1. In<sub>2</sub>Sb<sub>6</sub>Se<sub>6</sub>TeS<sub>5</sub>, free-standing 2D crystal: rev-vdW-DF2 (remark: doubtful) EA 4.59 eV
2. (101) tetragonal ZrGeSb surface (P4/nmm), slab thickness = 3.5 Å: DFT (PBEsol) DOS within ~0.2 eV of E<sub>F</sub> 0.781 states/eV per atom
3. monoclinic zinc metatitanate (ZnTiO<sub>3</sub>) (C2/m): MACE-MPA-0+D3(BJ) (machine-learned potential) cell volume per atom 11.5 Å^3/atom
4. rhombohedral BiSbSe<sub>2</sub>Te (R3m): MACE-MPA-0+D3(BJ) (machine-learned potential) bulk modulus K 37 GPa [experiment: BiSbSe2Te (alloy, R-3m): bulk modulus = 46.5 GPa (high-pressure X-ray diffraction)]
5. InGaAlN3 (P21): rev-vdW-DF2 average electron effective mass 0.18 m0
6. trigonal Eu<sub>3</sub>Zn<sub>6</sub>As<sub>5</sub>P (P31m): DFT (PBEsol) mass per unit volume 6.790 g/cm3, mean nearest-neighbour distance 2.574 Å, a-axis length 7.179 Å, c 6.869 Å, average distance d<sub>avg</sub> from P to the 4 nearest atoms 2.444 Å, average distance d<sub>avg</sub> from As to the 4 nearest atoms 2.523 Å
7. hexagonal NaPt<sub>3</sub>B (P6/mmm), neutral vacant Na site (20-fold site), calculated in a cell of 30 atoms: r2SCAN meta-GGA average outward displacement of the defect's nearest neighbors -0.029 Å, displacement d<sub>max</sub> of the most displaced host atom 0.347 Å
8. (110) L10 NiFe surface, slab thickness = 7.1 Å: DFT-LDA DOS within ~0.2 eV of E<sub>F</sub> 1.164 states/eV per atom, largest on-site spin moment 2.859 μ_B